Simulation summary

When LaLuS3 in Cmcm is calculated with revTPSS, the hole mass (harmonic mean over directions) is 0.542 m_e. When MnPd2Pb in Fm-3m (+2.4% biaxial strain in the (001) plane) is calculated with r²SCAN, the magnetic moment is 1.1 μB/atom. We ran HSE06 on Zr2RhAu in P4/mmm (remark: doubtful: it includes the strain energy of another functional's geometry) and found that its formation energy is -0.6 eV/atom. When orthorhombic ruthenium monosilicide in Immm is calculated with MACE-MPA-0 (machine-learned potential), the volume is 13 Å³/atom. We ran GGA-PBEsol on K2ZrBr5I in I4mm and found that its volume is 34 Å³/atom. When zircon lutetium vanadate is calculated with GGA-PBEsol (remark: without LO-TO splitting), the highest zone-center phonon is 907 cm-1. Measurements on it find a highest zone-centre phonon of 899 cm⁻¹ (Raman). When tetragonal Ru2ZrGe in P4/mmm is calculated with HSE06, the volume is 15 Å³/atom. When monoclinic AgAlSe2O8 in C2/m is calculated with GGA-PBEsol, the static dielectric constant is 9.